Formula	Symmetry	Case	experimental value	Functional	Remark	Result
Ti₂NbSi(101)	P4₂/n	-	-	r2SCAN	-	E_surf 2.33 J/m²
In₃SnO₆	R3̄	-	-	HSE06	-	heat of formation -1.48 eV/atom
In₂O₃ (indium oxide)	Pnma	-	In2O3 (cubic bixbyite, Ia-3): band gap 2.9 eV; In2O3 (cubic, Ia-3): band gap 2.8 eV (direct)	HSE06	-	calculated minimum direct band gap 1.84 eV; calculated energy gap including spin-orbit interaction 1.71 eV
Er3Co2Ga9	Immm	-	-	r2SCAN	-	crystallographic density Dx 8.83 g/cm^3; energy relative to competing phases 17 meV atom⁻¹; Fermi-level density of states 0.19 per eV per atom
BaCu2Ga	R-3m	-	-	r2SCAN	-	mean surface energy of the equilibrium morphology 0.82 J/m²; dominant facet family's share of the equilibrium crystal shape (ECS) area 28 %; equilibrium morphology flatness 1.1; elongation ratio of the Wulff shape 1; particle sphericity from the Wulff construction 0.95; formation energy of a 5 nm nanoparticle -0.106 eV/atom
Ca₂Pt₃Sn₅(101)	Pnma	-	-	r2SCAN	-	E_surf 0.88 J/m²
CoPd₂Pt₂	I4/mmm	-	-	r2SCAN	-	bulk modulus 216 GPa
Y₃Cu₄W₈AsO₃₂	C2	spin-unpolarized	-	HSE06	-	V/N 12.3 Å3/atom
V6OsSi	Pm-3	-	-	r2SCAN	-	calculated band-gap energy 0.00 eV
K₂Mo₂O₇ (potassium dimolybdate)	P1̄	-	-	r2SCAN+rVV10	-	heat of formation -2.29 eV/atom
CaAg₂S₂(0001)	P3̄m1	-	-	r2SCAN	-	E_surf 0.47 J/m²
TiV₄W(110)	C2/m	-	-	r2SCAN	-	E_surf 2.83 J/m²
Pr₂Te₄O₁₁	C2/c	-	-	HSE06	-	heat of formation -1.81 eV/atom
VTe₂ (vanadium ditelluride)	C2/m	compare: structure	-	BEEF-vdW	relaxed again to a c axis 7% longer than its try's	E_f (BEEF-vdW) -0.287 eV/atom; BEEF-vdW ensemble standard deviation of the formation energy 0.153 eV/atom; ensemble spread of the energy difference from the lower-energy structure in the trial report 99 meV atom⁻¹; fraction of the ensemble placing it below the lower-energy structure in its trial report 50 %
Bi₃Nb₁₂VO₃₆(100)	P1	-	-	r2SCAN	-	E_surf 0.76 J/m²
BaMg₂P₂(101̄1)	P3̄m1	-	-	r2SCAN+rVV10	-	electron affinity χ from a semilocal functional 2.32 eV; IE (semilocal DFT) 3.76 eV
Ga(IO3)3	P63	-	volume 14.56 Å³/atom (290 K, diffraction)	HSE06	-	V/N 15.0 Å3/atom
Cd₃(AsO₄)(BO₃)	Pna2₁	-	-	r2SCAN	-	V/N 13.1 Å3/atom
Mg₇In₈MoF₄₀	P1̄	-	-	r2SCAN	-	heat of formation -3.11 eV/atom
ScAs (scandium arsenide)	P6₃/mmc	(101̄0)-oriented surface	-	r2SCAN	-	vacuum work function 4.94 eV
La₂₇RhPt₁₇	P1	-	-	r2SCAN	-	crystallographic density Dx 9.49 g/cm^3; energy relative to competing phases 11 meV atom⁻¹; E_coh per atom 5.66 eV/atom; Fermi-level density of states 0.88 per eV per atom
Ba₅Si₈O₂₁	C2/c	-	-	r2SCAN+rVV10	-	net spin moment 0.00 μ_B/atom
ZrNb₂C₃	P3̄m1	-	-	phonons alone in r2SCAN, at 300 K	-	r2SCAN electron mean free path at room temperature 4.3 nm
Sr₂NiNbO₆	I4/m	-	-	r2SCAN	the magnetic order is undecided	largest local moment 0.94 Bohr magnetons; magnetic polarization J 0.10 T; absolute value of the spin polarization at EF 100 %; energy of the lowest non-ferromagnetic order relative to the ferromagnetic state 0.0 meV per magnetic atom
AuCu3-type YPd₃(110)	-	-	-	PBEsol	-	E_surf 1.77 J/m²
ScNiP(100)	Pnma	spin-unpolarized	-	r2SCAN	-	E_surf 2.00 J/m²
BaNiTeO₆(0001)	P312	-	-	HSE06, as a correction to r2SCAN+U	a learned potential puts a cut that couldn't be used 0.21 J/m² lower	HSE06 electron affinity 1.67 eV; HSE06 depth of the valence band maximum below the vacuum level 4.82 eV
Ti8N5	P-4m2	(001) surface	-	RPA, on RPBE's structures	-	adsorption energy of CO in the random phase approximation -2.96 eV
MoCr₂C(041)	Cmcm	spin-unpolarized	-	r2SCAN	-	E_surf 3.14 J/m²
GdCuZn₂(010)	Cmcm	-	-	r2SCAN	on (010), next to Gd and Zn	E_ads(dissociated CH₄, adjacent fragments, r2SCAN) -0.26 eV
Sr₂ScIrO₆(311̄)	C2/m	-	-	r2SCAN	-	vacuum work function 4.89 eV
SnSi₂O₆	C2/c	-	-	r2SCAN	-	heat of formation -2.58 eV/atom